Crystal	Space group	Case	Functional	Remark	Result	observed
ilmenite-type LiNbO3	R-3, no. 148	(0001) slab, 4.6 Å thick	DFT (LDA)	-	surface energy per unit area 0.39 J/m²	-
ScCd3	P63/mmc, no. 194	(0001) slab, 4.9 Å thick	DFT-PBEsol	doubtful	N(E) within ~0.2 eV of EF 1.151 states/eV per atom	-
CoNiSi2	Pmn21, no. 31	(0 1 0) slab, 15.5 Å thick	DFT-r2SCAN	-	N(E) within ~0.2 eV of EF 0.507 states/eV per atom	-
Ag2CuSn	Pmn21, no. 31	(1 0 0) slab, 6.9 Å thick	DFT-PBEsol	-	N(E) within ~0.2 eV of EF 0.336 states/eV per atom	-
Co3O4	I41/amd, no. 141	-	DFT-PBEsol	-	computed electronic gap between occupied and empty levels 0.108 eV	-
AlScO3	C2/m, no. 12	-	DFT-PBE	-	D_calc 3.733 g/cc; average distance from each atom to its closest neighbor 1.928 Å; cell length a 11.04 Å; lattice parameter b 3.023 Å; unit-cell parameter c 6.636 Å; β (conventional cell) 105.4 °	AlScO3 (perovskite, Pnma): density 4.28 g/cm³
In7As4Sb3	P1, no. 1	Sn_In (site 2 of 4), 1/14 substitution	AM05	doubtful: it includes the strain energy of another functional's geometry	energy of substitution 0.63 eV	-
zircon-type LuPO4	-	(1 1 0) slab, 9.6 Å thick	PET-OMat-S+D3(BJ) (machine-learned potential)	-	surface energy per unit area 1.23 J/m²	-
W2SeTe3	C2/m, no. 12	freestanding sheet, 2L	rev-vdW-DF2	-	average distance from each atom to its closest neighbor 2.641 Å; thickness between the outermost atoms 10.82 Å; average spacing between neighboring layers 7.062 Å	-
3R-WS2	R3m, no. 160	freestanding sheet, 3L	DFT (LDA)	doubtful	VBM depth below vacuum 5.07 eV	WS2 (R3m): ionisation energy 5.74 eV (film, 1 layer)
ScTi3N4	R-3m, no. 166	Nb_Ti (site 1 of 2), Nb doping level: 8.33%	DFT-PBEsol	-	N(E) within ~0.4 eV of EF 0.351 states/eV per atom	-
LaLuO3	P3m1, no. 156	(11-20) slab, 3.8 Å thick	DFT-PBE	-	electron affinity 1.65 eV	-
alpha-Ti	P63/mmc	-	MACE-MPA-0 (machine-learned potential)	-	V/N 17.3 Å³/atom	volume 17.64 Å³/atom (diffraction)
InGa2SbAs2	P3m1, no. 156	-	PBEsol+D3(BJ)	doubtful	N(E) within ~0.4 eV of EF 0.040 states/eV per atom	-
Bi3SbTe6	Cm, no. 8	freestanding sheet, 1 layer thick	DFT (LDA)	-	VBM depth below vacuum 5.42 eV	-
NiCu2	Immm, no. 71	(0 1 0) slab, 7.0 Å thick	DFT-r2SCAN	-	average distance from each atom to its closest neighbor 2.450 Å; z_max − z_min of the slab's atomic positions 5.241 Å; closest atom–atom distance 2.450 Å	-
HfZr7C2N6	Pm	-	PET-OMAD-S (machine-learned potential)	-	compression modulus 233 GPa	-
hexagonal CdSe	-	(10-10) slab, 18.6 Å thick	DFT-r2SCAN	-	computed min. direct gap 1.409 eV	bulk CdSe (α, P63mc): band gap 1.74 eV (298 K)
rock-salt ZrN	Fm-3m	(001) surface, 9.1 Å film	r2SCAN+rVV10	-	N(E) within ~0.2 eV of EF 0.488 states/eV per atom	-
Pd3BiSbSe2	C2/m, no. 12	-	RPBE	-	V/N 22.8 Å³/atom	-
VCoSi	Pnma, no. 62	-	DFT-PBEsol	-	N(E) within ~0.4 eV of EF 0.745 states/eV per atom	-
α-quartz SiO2	P3121, no. 152	(0001) slab, 9.1 Å thick	HSE06@PBE	-	electron affinity 4.11 eV	SiO2 (amorphous): electron affinity 0.9 eV (300 K, approximate)
CdSnP2	R3m, no. 160	(11-20) slab, 6.3 Å thick	DFT-PBE	-	average distance from each atom to its closest neighbor 2.505 Å; z_max − z_min of the slab's atomic positions 4.884 Å; closest atom–atom distance 2.436 Å	-
NaLaO2	I41/amd, no. 141	(1 1 0) slab, 10.2 Å thick	DFT-PBE	-	electron affinity 1.66 eV	-